Calculated properties

CoNiSi4 (P4/mmm, #123), (001)-plane biaxial strain: -1.5%; GFN1-xTB (tight binding); lowest optical phonon frequency at Γ (imaginary shown as negative): 42.15 cm^-1
GaAl2 (P-3m1, #164); PBE; length of lattice vector a: 2.892 Å; unit-cell parameter c: 7.083 Å; D_calc: 4.004 g/cm³; average nearest-neighbor distance: 2.871 Å; shortest center-to-vertex distance in the Ga coordination polyhedron: 2.892 Å; longest Ga–X distance (X = first-shell neighbor): 2.907 Å
TiSi3C4 (P3m1, #156); PBEsol; mean atomic volume: 11.0 Å³/atom
Mg2SeTe (R3m, #160); WC (remark: doubtful); harmonic average of the effective mass of holes over crystal directions: 0.440 m₀
SrNi2As2 (I4/mmm, #139); PBE (remark: doubtful); unit-cell parameter c: 10.47 Å; Ni-site bond length averaged over the 8 nearest neighbours: 2.666 Å [lab value: a = 4.154, c = 10.29 Å (ThCr2Si2-type tetragonal, 300 K)]
InAlO3 (R3m, #160); PBEsol; harmonic average of the effective mass of holes over crystal directions: 4.322 m₀
In8Te2Se3S3 (P3m1); PBE+D3(BJ); length of lattice vector a: 4.042 Å; unit-cell parameter c: 32.95 Å; D_calc: 5.369 g/cm³; average nearest-neighbor distance: 2.658 Å
Pd4SnN4 (P-43m, #215); PBEsol; DOS near EF (about ±0.2 eV): 0.931 states/eV per atom
cadmium monoxide, sheet; HSE06; calculated energy band gap: 1.12 eV
W2Se3Te (P3m1, #156), at 2 GPa; PBE0@PBE; calculated energy band gap: 1.76 eV
SiGe (P63/mmc, #194); AM05; mean atomic volume: 17.4 Å³/atom
layered lithium nickel dioxide (R-3m, #166), (0001)-plane biaxial strain: +0.75%; PBEsol; average band velocity magnitude at EF: 1.576 10⁵ m/s; spin polarization near EF: 99.88 %; largest on-site spin moment: 0.746 μB
Rh2FeSn (Fm-3m, #225); PET-OMat-S (machine-learned potential); mean atomic volume: 15.3 Å³/atom
Au3Bi (Fm-3m, #225); PBEsol; calculated energy band gap: 0.00 eV
AgAs3 (Pm-3m, #221); LDA; DOS near EF (about ±0.2 eV): 0.636 states/eV per atom
FeCu3Co4Mn4Ni4 (I4mm, #107), at 5 GPa; PBE; DOS near EF (about ±0.4 eV): 0.923 states/eV per atom; spin polarization near EF: 8.54 %; largest on-site spin moment: 2.782 μB
NbVW2Ge4Si4 (Pmmm, #47); PET-OMat-S (machine-learned potential); mean atomic volume: 14.7 Å³/atom
SOD-magnesium monoxide; HSE06@PBE; calculated energy band gap: 4.45 eV [lab value: MgO (Fm-3m): band gap = 7.6 eV]
InGaP2 (P3m1, #156); PBE0; calculated energy band gap: 2.16 eV [lab value: Ga0.5In0.5P (alloy, F-43m): band gap = 1.85 eV (direct)]
Hf3ZrO8 (P-1, #2); r²SCAN+rVV10; energy difference ΔE with respect to the I-42m ordered configuration: -0.148 meV/atom
Ge3Si3N8 (C2, #5), (001)-plane biaxial strain: +0.8%; PBEsol; longest N–X distance (X = first-shell neighbor): 1.871 Å; perpendicular strain ε⊥ along the (001) normal: -0.476 %
Al4PN2Sb (P3m1, #156); PBEsol; DOS near EF (about ±0.2 eV): 0.202 states/eV per atom
anatase (titanium(IV) oxide); PET-OMat-S (machine-learned potential); mean atomic volume: 11.7 Å³/atom [lab value: volume = 11.17 Å³/atom (diffraction)]
Pt3Cd3Sn2 (Pm, #6); PET-OMat-S (machine-learned potential); heat of formation: -0.29 eV atom⁻¹